Crystal; Space group; Case; Theory; Remark; Result; experiment
delta′-Ti2N; #141; pressurized to 2.5 GPa; DFT-PBEsol; -; volume 12.2 Å^3/atom; Ti2N (I41/amd) at ambient pressure: volume = 12.58 Å³/atom (diffraction)
ZnSe; #186; in the MnSe lattice; PBE0; -; computed E_gap 2.50 eV; unstrained ZnSe (P63mc): band gap = 2.79 eV (single crystal, 295 K, photoconductivity maximum)
TiSSe; #156; -; optB88-vdW; -; volume 20.8 Å^3/atom; -
Zr2Ti3N5; #12; +2.4% uniaxial strain parallel to [001]; WC; -; electronic density of states near the Fermi level (within about 0.2 eV) 0.425 states/eV per atom; -
Ba2RuPbO6; #123; -; SevenNet-l3i5 (machine-learned potential); -; volume 15.1 Å^3/atom; -
A15 Ti3Au; -; +1% isotropic strain within the (001) plane; DFT-r2SCAN; -; volume 16.7 Å^3/atom; unstrained Ti3Au (Pm-3n): volume = 16.54 Å³/atom (diffraction)
SnGe2O6; C2; +2.4% biaxial strain in the (001) plane; DFT-r2SCAN; -; volume 15.2 Å^3/atom; -
scheelite-type NaO4I; -; -; MACE-MPA-0 (machine-learned potential); -; volume 16.0 Å^3/atom; volume = 14.18 Å³/atom (diffraction)
PbCdO2; #129; -; DFT-PBE; doubtful; hole effective mass (harmonic mean over directions) 0.987 m_e; -
Fe2PtNi; #47; -; DFT (LDA); -; "electronic density of states near the Fermi level (within about 0.2 eV) 0.681 states/eV per atom; Fermi-surface average of vF 3.745 10⁵ m/s; electron spin polarization in an energy window around EF -26.69 %; maximum atom-resolved spin moment 2.574 Bohr magnetons"; -
CdTe2; #205; -; MACE-MPA-0+D3(BJ) (machine-learned potential); -; volume 30.3 Å^3/atom; -
β-tridymite SiO2; -; -; PBE+D3(BJ); -; electron effective mass 0.60 m_e; SiO2 (amorphous): electron mass = 0.5 m_e (film, tunnelling effective mass, thermally grown thin oxide, Fowler-Nordheim tunnelling)
TaSnS3Se; #156; -; optB88-vdW; -; electronic density of states near the Fermi level (within about 0.2 eV) 0.359 states/eV per atom; -
SnSi2; #191; pressurized to 3 GPa; GFN1-xTB (tight binding); -; enthalpy relative to the Imma phase 59.97 meV per atom; -
AlCu2InO4; #10; -; MACE-MPA-0 (machine-learned potential); -; lowest optical phonon frequency at Γ (imaginary shown as negative) 91.03 cm-1; -
SiSe2; #5; -; DFT-PBEsol; -; hole effective mass (harmonic mean over directions) 1.178 m_e; -
Ge4SSe3; #123; -; PET-OMAD-S (machine-learned potential); -; volume 20.9 Å^3/atom; -
bcc Fe; #229; -; PW91; -; "electronic density of states near the Fermi level (within about 0.2 eV) 0.990 states/eV per atom; Fermi-surface average of vF 3.962 10⁵ m/s; electron spin polarization in an energy window around EF 45.08 %; maximum atom-resolved spin moment 2.155 Bohr magnetons"; ordered moment = 2.2 μB (for Fe, neutron scattering)
BiBr3; #182; -; rev-vdW-DF2; -; volume 34.0 Å^3/atom; BiBr3 (C2/m): volume = 36.37 Å³/atom (diffraction)
K2TaNbO6; #225; -; DFT-r2SCAN; -; heat of formation -2.82 eV/atom; -
hexagonal WO3; #191; -; DFT-HSE06; -; computed E_gap 1.70 eV; WO3 (hexagonal, P6/mmm): band gap = 2.74 eV (nanostructure, UV-vis diffuse reflectance)
Ge3Si3N8; P-6; -1% uniaxial strain along [11-20]; DFT-PBEsol; -; "E(ε) − E(0) 0.898 meV per atom; longitudinal stress in uniaxial tension (+) or compression (−) -2.456 GPa"; -
FeNbSe4; #187; +1.5% uniaxial strain parallel to [11-20]; DFT (LDA); -; "electronic density of states near the Fermi level (within about 0.2 eV) 0.726 states/eV per atom; electron spin polarization in an energy window around EF -15.46 %; maximum atom-resolved spin moment 1.539 Bohr magnetons"; -
SnGe3S4; Pm; -; rev-vdW-DF2; doubtful; electron effective mass 0.25 m_e; -
Hf2Ti2CN3; #25; +1.8% [010]/[001] shear strain; MACE-MPA-0 (machine-learned potential); -; "E(ε) − E(0) 1.567 meV per atom; shear stress τ 2.577 GPa"; -
Mg3ZnSi2O8; #166; -; HSE06@PBE; -; computed Eg (direct) 5.474 eV; -
CsPbI3; #127; -; DFT-PBE; -; heat of formation -1.16 eV/atom; CsPbI3 (Pnma): formation enthalpy = -538.9 kJ/mol (solution calorimetry in DMSO)
rhombohedral graphite (C); #166; initial space group R-3m, form 2; AIREBO (force field); doubtful: it includes the strain energy of another functional's geometry; structural energy difference relative to the P63/mmc form 0.14 meV per atom; -
SiGe; #53; -1% isotropic strain within the (001) plane; DFT-HSE06; -; computed Eg (direct) 1.234 eV; -
PtTe2; -; 2D sheet; HSE06@PBE; -; computed E_gap 1.05 eV; -
SnSiC2; #115; +1.6% uniaxial strain parallel to [100]; DFT-HSE06; -; computed E_gap 1.98 eV; -
Cu2Se; Pn-3m; -; DFT-r2SCAN; -; volume 23.2 Å^3/atom; Cu2Se (F-43m): volume = 16.60 Å³/atom (diffraction)